First-principles data

Cu1 Pt1 Sb1 (space group F-43m) | DFT-LDA (remark: without LO-TO splitting) | highest optical phonon frequency at Γ 185 cm⁻¹
GaInP2 (space group P3m1) | r2SCAN meta-GGA (remark: without LO-TO splitting) | highest optical phonon frequency at Γ 371 cm⁻¹ [measured: GaInP2 (alloy, F-43m): highest zone-centre phonon = 372 cm⁻¹ (infrared transmission)]
ordered NbAs0.25P0.75 (space group C2) | PET-MAD-S 1.6 (machine-learned potential) (remark: without LO-TO splitting) | highest optical phonon frequency at Γ 368 cm⁻¹
hcp magnesium (space group P63/mmc) | r2SCAN meta-GGA (remark: without LO-TO splitting) | highest optical phonon frequency at Γ 265 cm⁻¹ [measured: highest zone-centre phonon = 7.23 THz (hcp, 290 K, Γ3+ mode, from force-constant fit to measured phonon data)]
rutile (titanium dioxide), biaxial ε∥ = +0.75%, (001) plane | GFN1-xTB (tight binding) (remark: without LO-TO splitting) | highest optical phonon frequency at Γ 653 cm⁻¹ [measured: unstrained TiO2 (rutile, P42/mnm): highest zone-centre phonon = 826 cm⁻¹ (single crystal, B2g mode)]
Ba2SnO4 (space group I4/mmm) | DFT (PBE) (remark: without LO-TO splitting) | highest optical phonon frequency at Γ 554 cm⁻¹
AsI3 (space group R-3), at 2 GPa | rev-vdW-DF2 (remark: without LO-TO splitting) | highest optical phonon frequency at Γ 201 cm⁻¹ [measured: AsI3 (R-3) at ambient pressure: highest zone-centre phonon = 216 cm⁻¹ (solid-state vibrational spectra)]
Pd1 Pt2 Si3 (space group P4mm) | SevenNet-l3i5 (machine-learned potential) (remark: without LO-TO splitting) | highest optical phonon frequency at Γ 367 cm⁻¹
Hg5S3Se2 (space group R3m) | Stillinger-Weber (force field) (remark: without LO-TO splitting) | highest optical phonon frequency at Γ 343 cm⁻¹
Bi2 Se2 Te1, nanosheet, isotropic in-plane strain of -1.6% | DFT-LDA (remark: without LO-TO splitting) | highest optical phonon frequency at Γ 181 cm⁻¹
C5 Hf8 (space group R-3m) | SevenNet-0 (machine-learned potential) (remark: without LO-TO splitting) | highest optical phonon frequency at Γ 667 cm⁻¹
Ag1 Br1 Cl1 Na1 (space group P3m1) | PET-OMat-S (machine-learned potential) (remark: without LO-TO splitting) | highest optical phonon frequency at Γ 190 cm⁻¹
Mg1 Pb1 S1 Se1 (space group R3m) | AM05 (remark: without LO-TO splitting) | highest optical phonon frequency at Γ 233 cm⁻¹
Fe2AsBr (space group P-6m2) | SevenNet-l3i5 (machine-learned potential) (remark: without LO-TO splitting) | highest optical phonon frequency at Γ 324 cm⁻¹
Ag1 In1 (space group P4/mmm) | PET-OMat-S (machine-learned potential) (remark: without LO-TO splitting) | highest optical phonon frequency at Γ 118 cm⁻¹
Al1 La1 O6 Ti2 (space group Pmn21) | MACE-MPA-0 (machine-learned potential) (remark: without LO-TO splitting) | highest optical phonon frequency at Γ 606 cm⁻¹